Computed values

Within r2SCAN meta-GGA, β-brass (ZnCu) (Pm-3m) ((111) biaxial strain, ε = -1%) is found to have a volume of 12.3 Å³/atom. In the lab, unstrained ZnCu (Pm-3m) shows a volume of 12.77 Å³/atom (diffraction).
Within DFT (PBEsol), CaSnN2 (R-3m) is found to have a volume of 18.7 Å³/atom.
Zr2MoC2N (P3m1) was studied in PET-OMAD-S (machine-learned potential), where its volume equals 11.5 Å³/atom.
AlBaGeH (P3m1) (uniaxially strained by -0.8% along [0001]) was studied in SevenNet-0 (machine-learned potential), where its volume equals 22.0 Å³/atom. As measured, unstrained AlBaGeH (P3m1) has a volume of 21.32 Å³/atom (300 K, diffraction).